- pyrite-type NiS2 (space group Pa-3, #205), on the r2SCAN structure: HISS theoretical direct band gap 3.28 eV
- N6H24Sb4S3O12F12 (space group P3, #143): HSE06 (remark: it relaxed far from the starting structure) theoretical direct band gap 5.58 eV
- Ag7AsS6 (space group P213), on the r2SCAN structure: HISS theoretical direct band gap 1.92 eV
- perite BiPbO2Cl, on the r2SCAN structure: LAK theoretical direct band gap 2.75 eV [measured: optical gap 2.45 eV (at an unstated temperature, by diffuse reflectance, on a powder)]